| Compound | Space group | Case | Theory | Remark | Result | experimental value |
|---|---|---|---|---|---|---|
| BaPd2Sn | R-3m | on the lattice of BaRh2Sn | PBEsol+SOC | - | density of states within about 0.2 eV of the Fermi energy 0.602 states/eV per atom | - |
| CoNi2Mn | R-3m | - | r2SCAN | - | softest optical mode frequency at q = 0 (negative if unstable) 46.99 cm⁻¹ | - |
| BaCuAl3 | I4mm | - | PBEsol | - | atomic volume 21 Å^3/atom | - |
| indium sulfide (In2S3) | C2/m | +1% biaxial strain in the (001) plane | PBEsol | - | computed VBM–CBM gap 0.9 eV | unstrained In2S3 (β, I41/amd): band gap = 2.1 eV (indirect) |
| ScRhPdCd | F-43m | - | PBEsol | - | E_f -0.7 eV/atom | - |
| scandium niobate (ScNbO4) | Pnc2 | - | PBEsol | - | arithmetic mean of the Voigt and Reuss shear moduli 65.88 GPa; Young's modulus (Voigt–Reuss–Hill average) 174.4 GPa; ν_VRH 0.324; longitudinal wave speed c_L in a polycrystal 7.224 km s⁻¹; polycrystalline shear wave velocity 3.689 km s⁻¹ | - |
| Ti3VC2 | R-3m | on the lattice of Ti3TaC2 | r2SCAN | - | room-temperature resistivity 57 μΩ·cm | - |
| W3Mo5 | C2 | on the lattice of Ta3Mo5 | PBEsol | - | room-temperature resistivity 7 μΩ·cm | - |
| Mg2ScAl3O8 | R-3m | - | r2SCAN | - | crystal density 3.568 g/cm³; average nearest-neighbor distance ⟨d_NN⟩ 1.939 angstrom; a-axis length 5.780 angstrom; cell parameter along the c axis 14.60 angstrom; average distance from Al to its 6 nearest neighbors 1.933 angstrom; average distance from Sc to its 6 nearest neighbors 2.072 angstrom | - |
| HgZnSn2P4 | I-4 | - | PBEsol | - | softest optical mode frequency at q = 0 (negative if unstable) 52.74 cm⁻¹ | - |
| elpasolite K2LiAlH6 | - | at 4.5 GPa | HSE06 | - | computed VBM–CBM gap 3.9 eV | - |
| ScAlWO6 | P312 | - | PBEsol | - | bulk elastic modulus 183 GPa | - |
| Ti4ZnInO2 | P-6m2 | +2.4% biaxial strain in the (10-10) plane | PBEsol+DMFT | - | largest persistent d-electron local moment in the paramagnet 0.253 Bohr magnetons; largest instantaneous d-shell magnetic moment 1.647 Bohr magnetons; quasi-particle mass in units of the bare band mass 1.306 | - |
| FePb | P6/mmm | - | r2SCAN | - | crystal density 10.61 g/cm³; average nearest-neighbor distance ⟨d_NN⟩ 2.780 angstrom; a-axis length 5.494 angstrom; cell parameter along the c axis 4.726 angstrom; Pb-site bond length averaged over the 6 nearest neighbours 2.813 angstrom | - |
| Cd2Si2P3Bi | C2 | - | LDA | - | hole effective mass (harmonic mean over directions) 0.145 m_e | - |
| SrScRu2Ge2 | P4mm | - | PET-OMAD-S (machine-learned potential) | without LO-TO splitting | highest phonon wavenumber at q = 0 (without LO–TO splitting) 265 cm⁻¹ | - |
| BaAgGe | P4/nmm | - | PBEsol | - | atomic volume 27 Å^3/atom | - |
| palladium diselenide (PdSe2) | Pnnm | - | MS0 | - | density of states within about 0.2 eV of the Fermi energy 0.529 states/eV per atom | - |
| CaHgO2 | R-3m | +1.5% uniaxial strain along [11-20] | HSE06 | - | computed min. direct gap 4.302 eV; ΔE vs. the undeformed cell 0.772 meV atom⁻¹; uniaxial tensile stress (negative in compression) 1.156 GPa | - |
| ZnRuAs | P-62m | - | PBEsol | doubtful: the cell is unstable against strain in DFT | c11 228.1 GPa; c12 172.7 GPa; c13 132.5 GPa; c33 194.1 GPa; c44 -98.39 GPa | - |
| BaNi3 | R-3m | +1% uniaxial strain along [0001] | LDA | - | density of states within about 0.2 eV of the Fermi energy 0.868 states/eV per atom; average band velocity magnitude at E_F 2.870 10⁵ m/s; ΔE vs. the undeformed cell 0.585 meV atom⁻¹; uniaxial tensile stress (negative in compression) 1.311 GPa | - |
| In3AlAs4 | R3m | - | PBEsol | - | softest optical mode frequency at q = 0 (negative if unstable) 35.62 cm⁻¹; mean κ_lat (T = 300 K) 15.31 W m⁻¹ K⁻¹; in-plane (⊥ c) lattice thermal conductivity at 300 K 17.40 W m⁻¹ K⁻¹; direction-averaged lattice contribution to the thermal conductivity at 300 K with every element isotopically pure 15.33 W m⁻¹ K⁻¹ | - |
| NiAu2Zn | Pmmm | - | r2SCAN | - | E_f -0.1 eV/atom | - |
| BaIrNiAu | R3m | - | PBEsol | - | room-temperature resistivity 22 μΩ·cm | - |
| MgHgZn2Te4 | P3m1 | -1% biaxial strain in the (0001) plane | PBEsol | - | atomic volume 30 Å^3/atom | - |
| Zn2PbSeS3 | Cm | - | HSE06 | - | computed min. direct gap 1.504 eV; hole effective mass (harmonic mean over directions) 0.363 m_e | - |
| IrPt2Sn | P4/mmm | - | PET-OMat-S (machine-learned potential) | - | bulk elastic modulus 213 GPa | - |
| Y2CuPt | Fm-3m | - | r2SCAN | - | density of states within about 0.2 eV of the Fermi energy 0.586 states/eV per atom; average band velocity magnitude at E_F 5.813 10⁵ m/s; Drude ħω_p (rms average over x, y and z) 5.287 eV; bulk resistivity × MFP, directional mean 11.16 10⁻¹⁶ Ω m² | - |
| Ta2NbN3 | P-62c | - | HSE06 | - | longitudinal wave speed c_L in a polycrystal 7.025 km s⁻¹; polycrystalline shear wave velocity 4.101 km s⁻¹; Debye temperature derived from elastic moduli 604.2 K | - |
| AlB2-type tungsten diboride | - | - | r2SCAN | - | a-axis length 3.001 angstrom; cell parameter along the c axis 3.363 angstrom; crystal density 13.00 g/cm³; average nearest-neighbor distance ⟨d_NN⟩ 1.960 angstrom; average distance from W to its 12 nearest neighbors 2.415 angstrom | a = 3.02, c = 3.05 Å (diffraction); WB2 (hexagonal): density = 12.75 g/cm³ |
| ZnRh2NiC | P4/mmm | - | MACE-MPA-0 (machine-learned potential) | - | bulk elastic modulus 196 GPa | - |
| Rh2ZnIn | P4/mmm | +1% biaxial strain in the (110) plane | HISS | - | computed VBM–CBM gap 0.0 eV | - |